## Rb2LiMnH6 (space group P-3m1, trigonal)
PBEsol results
formation energy: -0.22 eV/atom

## VRuPdSi3 (space group Pmm2, orthorhombic)
r2SCAN results
volume: 15.4 Å³/atom

## Rh6AgAuZn4 (space group I4/mmm, tetragonal)
PBEsol results
remark: without LO-TO splitting
highest zone-center phonon frequency: 259 cm-1

## GeHfO3 (space group R3m, rhombohedral)
LDA results
calculated smallest direct gap: 3.553 eV

## Zr2Rh4CoNi (space group Cmmm, orthorhombic)
r2SCAN results
formation energy: -0.57 eV/atom

## HfZrPtCo (space group F-43m, cubic)
MACE-MPA-0 (machine-learned potential) results
formation energy: -0.61 eV/atom

## ordered Hf0.8Zr0.2S0.2Te1.8 (space group Cm, monoclinic)
HSE06 results
remark: doubtful: it includes the strain energy of another functional's geometry
formation energy: -1.08 eV/atom

## Nb2Pt3 (space group I4/mmm, tetragonal)
r2SCAN results
density of states within about 0.2 eV of the Fermi level: 0.529 states/eV per atom

## Ca3SnF2 (space group Cmcm, orthorhombic), at 0.5 GPa
HSE06 results
calculated band gap: 1.49 eV

## In4AlN3As2 (space group Cm, monoclinic)
LDA results
calculated band gap: 0.00 eV

## NbP2 (space group C2/m)
HISS results
volume: 15.6 Å³/atom

## RbVBr3 (space group P63/mmc), -1.5% uniaxial strain along [1-100]
MACE-MPA-0 (machine-learned potential) results
energy relative to the unstrained cell: 0.567 meV/atom
uniaxial stress, positive in tension: -0.376 GPa

## Cs2RbBiF6 (space group Fm-3m, cubic)
PBEsol results
volume: 23.4 Å³/atom
lab value: volume 22.96 Å³/atom (diffraction)

## In2Al4As3Bi3 (space group P3m1, trigonal)
PBEsol results
elastic constant C44: 21.07 GPa
Poisson's ratio (Hill average): 0.287
longitudinal speed of sound in a polycrystal: 3.846 km/s
transverse speed of sound in a polycrystal: 2.102 km/s
elastic Debye temperature: 227.2 K

## Ag2CdSiSTe3 (space group P1, triclinic), P1 order with 67% unlike pairs
HSE06 results
density: 5.473 g/cm³
mean distance to the nearest neighbour: 2.465 Å

## HfTe (space group P-6m2, hexagonal)
r2SCAN results
formation energy: -0.77 eV/atom

## USbTe (space group P4/nmm, tetragonal)
HSE06 results
calculated band gap: 0.00 eV
lab value: band gap 0 eV (a metal, no gap)

## Ti4CoAl3 (space group Cm, monoclinic)
PBEsol+DMFT results
largest lasting moment of a d shell in the paramagnet: 0.245 μB
largest instantaneous moment of a d shell: 1.675 μB
mass enhancement of the quasiparticles: 1.268

## beta-ZrSi (space group Cmcm), -3% uniaxial strain along [001], other dimensions held
HISS results
calculated band gap: 0.00 eV
lab value: unstrained ZrSi (phase not stated): band gap 0 eV (metallic, no gap)

## Hf4Ag3Au5 (space group I4mm), on the lattice of Ti4Ag3Au5
MS0 results
density of states within about 0.4 eV of the Fermi level: 0.363 states/eV per atom

## ordered Sc2Zn0.5Cd0.5Ga (space group P4/mmm, tetragonal)
LDA results
remark: doubtful: it includes the strain energy of another functional's geometry
formation energy: -0.52 eV/atom

## FeIr6Cu (space group P4/mmm, tetragonal), on the lattice of FePt6Cu
r2SCAN results
net magnetic moment: 0.64 μB/atom

## ordered Hg0.5Zn0.5Se0.5Te0.5 (space group C2, monoclinic), P1 order with 67% unlike pairs
PBEsol results
energy relative to the Cc order: 8.033 meV/atom

## BaMgCu2P2 (space group P-3m1)
PBEsol results
density of states within about 0.2 eV of the Fermi level: 0.105 states/eV per atom

## Nb10Ge7 (space group P-31m, trigonal)
HSE06 results
calculated band gap: 0.00 eV

## HRhS2 (space group Pmn21, orthorhombic), +1.6% biaxial strain in the (010) plane
HSE06+D3 results
calculated smallest direct gap: 1.640 eV
energy relative to the unstrained cell: 4.711 meV/atom
mean in-plane stress, positive in tension: 3.022 GPa

## dhcp aluminium, +2.25% biaxial strain in the (0001) plane, other dimensions held
LDA results
lowest optical phonon at the zone centre (negative if imaginary): 76.60 cm⁻¹

## C6H8I2N2Ni (space group P2/c, monoclinic)
HSE06 results
calculated smallest direct gap: 2.991 eV
hole mass (harmonic mean over directions): 1.220 m_e

## Ta2CrFeRu2 (space group C2/m, monoclinic), +1.5% uniaxial strain along [100]
MACE-MPA-0 (machine-learned potential) results
energy relative to the unstrained cell: 2.118 meV/atom
uniaxial stress, positive in tension: 3.091 GPa

## CoPtCu5 (space group R3m, rhombohedral), +2.4% biaxial strain in the (0001) plane
r2SCAN results
density of states within about 0.2 eV of the Fermi level: 0.436 states/eV per atom
spin polarisation near the Fermi level: -27.28 %
largest spin moment on one atom: 1.998 μB
mean in-plane stress, positive in tension: 7.646 GPa

## YAlGeO5 (space group Pbam, orthorhombic), +4.5% biaxial strain in the (010) plane
PBEsol results
remark: doubtful
hole mass (harmonic mean over directions): 1.625 m_e

## Mo2Co3Ag2 (space group R3m, rhombohedral)
MACE-MPA-0 (machine-learned potential) results
formation energy: 0.36 eV/atom